First-principles data

| formula | space group | case | functional | volume [Å³/atom] | observed |
|---|---|---|---|---|---|
| ZrIn3N4 | Pm-3m | - | PBE | 13.2 | - |
| wurtzite GeC | - | pressurized to 4.5 GPa | TPSS | 11.6 | - |
| AlB2-type VB2 | - | - | LDA | 7.5 | volume = 7.82 Å³/atom (diffraction) |
| B1 SrSe | - | - | PBE | 31.2 | volume = 30.23 Å³/atom (diffraction) |
| CsO3Br | R3m, no. 160 | - | SevenNet-0 (machine-learned potential) | 21.7 | - |
| Ta3Ru2Al | P4/mmm | - | MACE-MPA-0 (machine-learned potential) | 16.4 | - |
| CuRhO2 | C2/m, no. 12 | - | PBEsol | 11.5 | CuRhO2 (R-3m): volume = 11.71 Å³/atom (diffraction) |
| TlScSe2 | I4/mcm, no. 140 | - | PBEsol | 27.0 | - |
| B3 BeS | - | uniaxial strain ∥ [110]: +1% | PBEsol | 14.2 | - |
| rock-salt TiN | Fm-3m | - | PBEsol | 9.3 | volume = 9.51 Å³/atom (diffraction) |
| Hf2Pd | I4/mmm, no. 139 | +1% equibiaxial strain in (001) | SevenNet-0 (machine-learned potential) | 19.7 | unstrained Hf2Pd (I4/mmm): volume = 19.48 Å³/atom (diffraction) |
| Ga3BAs4 | P-43m, no. 215 | - | PBEsol | 20.2 | - |
| rock salt HfN | Fm-3m, no. 225 | - | WC | 11.5 | volume = 11.53 Å³/atom (diffraction) |
| AuLi | P63/mmc, no. 194 | - | WC | 18.2 | - |
| Cu2O | Pn-3m | +0.5% uniaxial strain along [001] | r2SCAN | 12.9 | unstrained Cu2O (Pn-3m): volume = 12.96 Å³/atom (diffraction) |
| rock salt LiBr | - | pressurized to 15 GPa | PBE | 15.5 | LiBr (Fm-3m) at ambient pressure: volume = 20.81 Å³/atom (diffraction) |
| LaNi2Ge2 | I4/mmm, no. 139 | - | PET-OMAD-S (machine-learned potential) | 16.9 | - |
| NiAgIr2 | P4/mmm | - | PBEsol | 13.8 | - |
| RuMg | P-6m2, no. 187 | - | r2SCAN | 15.1 | - |
| rutile SnO2 | P42/mnm | -3% biaxial strain in the (001) plane | LDA | 11.3 | unstrained SnO2 (P42/mnm): volume = 11.91 Å³/atom (diffraction) |
| TaNbC2 | P-6m2 | - | PBEsol+SOC | 11.4 | - |
| Li2CuAs | P63/mmc, no. 194 | - | optB88-vdW | 15.3 | - |
| LiBaF3 | Pm-3m, no. 221 | pressurized to 4 GPa | PET-OMat-S (machine-learned potential) | 12.6 | - |
| Ta2Be | I4/mcm, no. 140 | - | MACE-MPA-0 (machine-learned potential) | 14.9 | - |